Calculated properties

LaCoAl in Pbcm, (100) surface, 11.1 Å film by HSE06 (remark: doubtful: it includes the strain energy of another functional's geometry) → surface energy γ 0.66 J m-2
Al3Ag5, (100)-oriented slab, approximately 9 Å in thickness, {103}-oriented in the parent tetragonal frame, copper in place of the outermost silver by HSE06 → density of electronic states g(E) within roughly 0.2 eV on either side of the Fermi level 0.293 states/eV per atom
ZnCu2SiS2Te2 in Fmm2, As(Te) defect, 1 in every 8 substituted by r2SCAN → substitution energy 0.17 eV
antiperovskite SnBa3O, As(O) defect, 1 in every 8 substituted by MACE-MPA-0+D3(BJ) (machine-learned potential) → substitution energy 5.47 eV
Ta in Fd-3m by r2SCAN → density of electronic states g(E) within roughly 0.4 eV on either side of the Fermi level 1.087 states/eV per atom
WVGeSi3 in Amm2, (010) face, slab thickness = 9.0 Å by r2SCAN (remark: doubtful: the cells may be in different spin or electronic states, so their differences needn't come from the stated change) → density of electronic states g(E) within roughly 0.2 eV on either side of the Fermi level 0.655 states/eV per atom
CsKI2O6 in Pm by PBEsol → mean atomic volume 18.3 Å³ per atom
In3Au2 in P63/mmc, (0001) face, slab thickness = 13.2 Å by PBEsol → work function Φ 3.85 eV
cubic BiRb3 in Fm-3m, (110) face, slab thickness = 9.5 Å by HSE06 → ionization potential 2.78 eV
LuFrSe2, (11-20)-oriented slab, thickness: approx. 8 Å, indexing: ordered cell, substitution: Cs for outermost Fr by HSE06 → electron affinity (EA) 1.80 eV
hexagonal NiSrO3 by r2SCAN → unit-cell parameter a 5.378 Å, unit-cell parameter c 4.735 Å, density ρ 5.441 g/cm³, average nearest-neighbor distance ⟨dNN⟩ 2.026 Å, mean O–neighbor distance (2 nearest neighbors) 1.859 Å [measured: a = 5.355, c = 4.86 Å]
Cu2GeO3 in Cc, (010) face, slab thickness = 5.3 Å by r²SCAN+D3(BJ) → surface energy γ 0.98 J m-2
Na2ZrTeO6 in R-3, (11-20) surface, 5.5 Å film by sX-LDA → theoretical band-gap energy 3.93 eV
Pd6MoTi in Pmm2, neutral Mo(Ti) defect, 32-atom supercell by r2SCAN → density of electronic states g(E) within roughly 0.4 eV on either side of the Fermi level 0.669 states/eV per atom
HfGeO4 in P4/nbm by r2SCAN → mean atomic volume 10.1 Å³ per atom [measured: HfGeO4 (I41/a): volume = 10.34 Å³/atom (diffraction)]
Fe6Nb7 μ phase, (10-11) face, slab thickness = 8.4 Å by r2SCAN → work function Φ 4.01 eV